Compound; Space group; System; Functional; Remark; Result; experimental value
WC-type MoP; -; -; PBEsol; -; ΔE_f -0.76 eV/atom; -
BN; F-43m; +1% biaxial strain in the (001) plane, other dimensions held; MACE-MPA-0 (machine-learned potential); -; "E_strain 3.356 meV atom⁻¹; average of the two in-plane principal stresses (tension taken as positive) 9.069 GPa"; -
GaBP2; P3m1; +3.6% isotropic strain within the (0001) plane; SCAN; doubtful; conduction-band effective mass 0.33 mₑ; -
zinc-blende BAs; -; uniaxial [001] strain of +1.6%; GW (G0W0 from PBE); -; calculated energy gap 1.63 eV; unstrained BAs (zincblende, F-43m): band gap = 1.83 eV (single crystal, UV-Vis transmission)
zinc-blende CdSe; F-43m; -; PBE; -; bulk modulus 45 GPa; CdSe (P63mc): bulk modulus = 53 GPa
AuPd2In; P-3m1; on the lattice of AuAg2In; LDA; -; calculated energy gap 0.00 eV; -
InAl2P2As; I-4m2; -1.5% biaxial strain in the (001) plane; PET-OMAD-S (machine-learned potential); -; volume 22.5 Å³/atom; -
HfZrC2; R-3m; -; SevenNet-0 (machine-learned potential); -; volume 12.9 Å³/atom; -
A15 V3Au; Pm-3n; -; r2SCAN+rVV10; -; calculated energy gap 0.00 eV; band gap = 0 eV (A15, a metal, no gap)
beta1-Ni3Si; -; -; r2SCAN; doubtful: the average over energy may be far from the value at the Fermi level itself, and can even change the other way; "DOS within ~0.2 eV of E_F 0.543 states/eV per atom; mean magnitude of the group velocity on the Fermi surface 1.593 10⁵ m/s"; -
tantalum silicide (Ta2Si); I4/mcm; +1% isotropic strain within the (110) plane; PBE; -; "DOS within ~0.2 eV of E_F 0.566 states/eV per atom; E_strain 3.934 meV atom⁻¹; average of the two in-plane principal stresses (tension taken as positive) 3.838 GPa"; -
fluorite-type LaH2; Fm-3m; at 2.5 GPa; PBEsol; -; "DOS within ~0.2 eV of E_F 0.309 states/eV per atom; mean magnitude of the group velocity on the Fermi surface 5.185 10⁵ m/s; unscreened plasma energy averaged over polarisation directions 4.036 eV; direction-averaged ρλ 16.37 10⁻¹⁶ Ω m²"; LaH2 (Fm-3m): plasma energy = 3.88 eV (film, ellipsometry)
Mg2TeSe; Cm; -; PBEsol; -; conduction-band effective mass 0.19 mₑ; -
NbAs; P63/mmc; -; PBEsol; -; bulk modulus 163 GPa; NbAs (tetragonal, I41md): bulk modulus = 179.6 GPa (powder, 300 K, high-pressure XRD)
nickel cadmium phosphide (Ni3CdP); Pm-3m; -; PBEsol; -; "D_calc 7.532 g/cm3; average nearest-neighbor distance 2.236 Å; cell parameter a 4.130 Å; average distance from the P site to its 6 nearest neighbors 2.065 Å"; -
B1 VC; -; -; vdW-DF-cx; without LO-TO splitting; maximum zone-center phonon frequency (no LO-TO splitting) 569 cm⁻¹; -
BeO; P42/mnm; +0.75% shear strain between [100] and [001]; WC; -; calculated energy gap 7.07 eV; unstrained BeO (P63mc): band gap = 10.6 eV
hafnium niobium carbide (HfNbC); R3m; -; PBEsol; -; bulk modulus 183 GPa; -
CuAl3 intermetallic; I4/mmm; -; PBE; -; "DOS within ~0.2 eV of E_F 0.340 states/eV per atom; mean magnitude of the group velocity on the Fermi surface 12.78 10⁵ m/s"; -
2H-SnS2; P-3m1; +0.5% isotropic strain within the (0001) plane; PBE+D3(BJ); -; "elastic stiffness constant C33 30.32 GPa; elastic stiffness constant C44 11.88 GPa; E_strain 0.414 meV atom⁻¹; average of the two in-plane principal stresses (tension taken as positive) 0.708 GPa; VRH Poisson's ratio 0.232"; unstrained SnS2 (2H (also labelled 1T), trigonal berndtite, P-3m1): C33 = 39 GPa (single crystal, 295 K, rho*v_L^2 from time-domain Brillouin scattering velocity)
vanadium arsenide (VAs); P6_3/mmc; -; HSE06; -; calculated energy gap 0.00 eV; VAs (Pnma): band gap = 0 eV (metallic, no gap)
titanium niobium carbide (TiNbC2); P-3m1; -; PBEsol; -; bulk modulus 265 GPa; -
D022 TiAl3; -; -; r2SCAN+rVV10; -; DOS within ~0.4 eV of E_F 0.410 states/eV per atom; -
AlB2N3; I-4m2; +0.8% isotropic strain within the (001) plane; revPBE; -; calculated energy gap 3.24 eV; -